Simulation summary

According to MACE-MPA-0+D3(BJ) (machine-learned potential), Al₂Cu₄GaInO₈ (P2/m, #10) has a volume of 11.3 Å³/atom.
At the DFT (LDA) level, Si₂TiZr (P2₁/m, #11) shows a volume of 15.6 Å³/atom.
At the DFT-PBEsol level, Mg₈SSe₄Te₃ (R3̄m, #166) shows a volume of 22.0 Å³/atom.
Measurements on GaP (F-43m) find a volume of 20.24 Å³/atom (diffraction). At the DFT-PBE level, gallium monophosphide shows a volume of 20.9 Å³/atom.
At the rigid-ion Morse (force field) level, GeO₆Si₂ (C2, #5) shows a volume of 13.7 Å³/atom.
According to SevenNet-0+D3(BJ) (machine-learned potential), CdIn₄MgO₈ (F4̄3m, #216) has a volume of 13.7 Å³/atom.
At the DFT-PBEsol level, CoRuSi₄ (P4/mmm, #123) shows a volume of 13.6 Å³/atom.
According to DFT-PBEsol, Ge₃Si (P4̄m2, #115) has a volume of 22.0 Å³/atom.
At the DFT-PBE level, Al₂InO₆Sc (R3, #146) shows a volume of 10.3 Å³/atom.
When NbSe2 (P63/mmc) is measured, the volume is 21.44 Å³/atom (diffraction). According to PBE+D3(BJ), NbSe2 (P63/mmc) has a volume of 21.2 Å³/atom.
According to DFT (r2SCAN), Bi2O2Te (I4/mmm) has a volume of 20.4 Å³/atom.
At the PET-OMat-S (machine-learned potential) level, NiRuSi₄ (P4/mmm, #123) shows a volume of 14.3 Å³/atom.
According to SevenNet-l3i5 (machine-learned potential), Ba₂O₆PbZr (P4/mmm, #123) has a volume of 15.9 Å³/atom.
According to DFT-PBEsol, Hf₂N₃Ti (Immm, #71) has a volume of 10.7 Å³/atom.
At the PET-MAD-S 1.6 (machine-learned potential) level, CdPbSSe (R3m, #160) shows a volume of 24.9 Å³/atom.
According to DFT-PBE, MgZnO2 (R-3m) has a volume of 9.9 Å³/atom.
According to DFT-PBE, AsLi₂PZn₂ (P4̄m2, #115) has a volume of 16.7 Å³/atom.
At the DFT (LDA) level, HfTiO4 (I-4m2) shows a volume of 12.3 Å³/atom.
As measured, NaH (Fm-3m) has a volume of 14.53 Å³/atom (diffraction). According to PET-MAD-S 1.6+D3(BJ) (machine-learned potential), sodium hydride (Fm3̄m, #225) has a volume of 13.1 Å³/atom.
According to SevenNet-l3i5 (machine-learned potential), BaO₆SnSrTi (I4̄, #82) has a volume of 13.5 Å³/atom.
According to DFT (r2SCAN), InGa3AlP5 (R3m) has a volume of 21.4 Å³/atom.
According to PET-MAD-S 1.6 (machine-learned potential), Cl₃Li₂N₃NaSc₃ (Cm, #8) has a volume of 14.8 Å³/atom.
At the DFT (r2SCAN) level, AlAsGa₂Sb₂ (F222, #22) shows a volume of 21.9 Å³/atom.
At the rev-vdW-DF2 level, ScInSe3 (P3m1) shows a volume of 26.8 Å³/atom.
Experiment gives InAs (F-43m) a volume of 27.79 Å³/atom (diffraction). According to GFN1-xTB (tight binding), wurtzite InAs (P63mc) has a volume of 28.1 Å³/atom.
According to DFT (r2SCAN), CaLa₃Sn₂ (P3̄m1, #164) has a volume of 32.0 Å³/atom.
According to SevenNet-l3i5 (machine-learned potential), cubic spinel zinc indate has a volume of 13.3 Å³/atom.
According to DFT-PBEsol, SiTlY₃ (Pm3̄m, #221) has a volume of 29.8 Å³/atom.
At the DFT-PBE level, Ga5As4Sb (Cm) shows a volume of 25.1 Å³/atom.
According to DFT (LDA), cadmium selenate (Pmn2₁, #31) has a volume of 13.0 Å³/atom.
At the MACE-MPA-0 (machine-learned potential) level, As₄GaIn₄P (I4̄m2, #119) shows a volume of 27.9 Å³/atom.
According to AM05, BiCl₄Tl (Cmmm, #65) has a volume of 35.8 Å³/atom.